Q: What does DFT-r2SCAN give for a (010) slab of NiCoGeSi (Pmn21) (film 15.8 angstroms in thickness)?
A: The work function φ is 4.82 eV.

Task: estimate the DFT-PBE result for Nb at the Re position (NbRe) in ReO3 (rhenium(VI) oxide) (P6322) (biaxial ε∥ = +1.5% on (0001), doping level 1/6).
Answer: average DOS within approximately ±0.4 eV of the Fermi level 0.251 states/eV per atom

Q: What does PET-MAD-S 1.6 (machine-learned potential) give for ordered In0.6Ga0.4P (Imm2)?
A: The E_form is -0.41 eV per atom.

Q: What does DFT-r2SCAN give for a neutral O monovacancy (VO) (4-fold site) in ordered Hf0.75Ti0.25O2 (I-42m) (relative to the pure elements, supercell of 24 atoms) (remark: doubtful: it includes the strain energy of another functional's geometry)?
A: The E_f is 6.04 eV.

Q: What does DFT-r2SCAN give for a (10-10) slab of wurtzite zinc(II) sulfide (P63mc) (film 9.8 angstroms in thickness)?
A: The avg. NN distance rNN is 2.273 angstrom, the z_max − z_min of the slab's atomic positions is 8.018 angstrom and the shortest interatomic distance is 2.204 angstrom.

Q: What does PBE+D3(BJ) give for a sheet of Janus SnSSe (2 ML) (remark: doubtful)?
A: The electron affinity χ is 5.54 eV.

Task: estimate the MACE-MPA-0 (machine-learned potential) result for a neutral Ni vacancy in RuNiGe4 (R-3m) (24-atom cell, from the pure elements).
Answer: E_f 1.19 eV

Q: What does DFT-PBEsol give for a neutral F monovacancy (VF) in fluorite strontium difluoride (calculated in a cell of 24 atoms)?
A: The net spin magnetisation per cell is 1 μ_B and the maximum local spin moment is 0.030 μ_B.

Q: What does DFT-PBE give for neutral Nb on the Ta site (NbTa) in ordered Ta0.5Nb0.5C (P4/mmm) (relative to the pure elements, supercell of 32 atoms) (remark: doubtful: it includes the strain energy of another functional's geometry)?
A: The E_f is 0.05 eV.

Task: estimate the DFT-PBEsol result for a neutral N interstitial (N_{i}) in cubic trihafnium tetranitride (calculated in a cell of 28 atoms).
Answer: net spin magnetisation per cell 1 μ_B and maximum local spin moment 0.145 μ_B

Task: estimate the DFT-r2SCAN result for a (001) slab of TaZr2C2N (I4/mmm) (film 13.7 angstroms in thickness).
Answer: average DOS within approximately ±0.2 eV of the Fermi level 0.328 states/eV per atom

Q: What does SevenNet-l3i5 (machine-learned potential) give for Ba4F4BrClI2 (I4mm)?
A: The atomic volume is 28.8 Å3/atom.

Task: estimate the DFT-PBEsol result for Al3Cu3AgPt5 (P2/m).
Answer: cell parameter a 5.573 angstrom, length of lattice vector b 3.563 angstrom, c-axis lattice parameter 8.745 angstrom and cell angle beta (conventional cell) 107.4 °

Q: What does DFT-PBE give for rocksalt yttrium monosulphide?
A: The atomic volume is 21.1 Å3/atom.
Measurements on it find a volume of 20.65 Å³/atom (diffraction).

Q: What does SevenNet-l3i5 (machine-learned potential) give for a (001) slab of orthorhombic sodium fluoborate (film 13.8 angstroms in thickness)?
A: The surface energy is 0.16 J/m2.

Task: estimate the DFT-PBEsol result for P at the S position (PS) in AsSbSTe2 (R3m) (sublattice concentration 1/7).
Answer: substitution energy E_sub 0.61 eV

Q: What does r²SCAN+rVV10+SOC give for Pt2Ti2GeSi (R3m)?
A: The effective mass of electrons is 0.58 m0.

Q: What does PET-OMat-S (machine-learned potential) give for a neutral N vacancy (site 2 of 3) in Ga4N3P (P3m1) (32-atom cell, from the pure elements)?
A: The E_f is 2.95 eV.

Q: What does DFT-PBEsol give for Ta5As4 (I4/m)?
A: The average DOS within approximately ±0.4 eV of the Fermi level is 0.354 states/eV per atom.

Q: What does rev-vdW-DF2 give for a sheet of ordered GeS0.5Se0.5 (P21/m) (2 ML)?
A: The IP is 4.89 eV.
Measurements on GeS0.5Se0.5 (alloy, Pnma) find an ionisation energy of 5.6 eV (XPS).

Task: estimate the PBE+D3(BJ) result for a sheet of Sn2SSe3 (Pm) (2 layers).
Answer: calculated energy gap 0.70 eV

Q: What does DFT (LDA) give for CoNiSi4 (R-3m) (remark: doubtful: it includes the strain energy of another functional's geometry)?
A: The E_form is -0.47 eV per atom.

Q: What does DFT-PBEsol give for the (100) surface of HgTe (I-4m2) (8.8 Å film)?
A: The surface energy is 0.19 J/m2.

Q: What does DFT-PBEsol give for a (110) slab of gamma-CuTi-type AgTi (film 8.1 angstroms in thickness)?
A: The work function φ is 4.05 eV.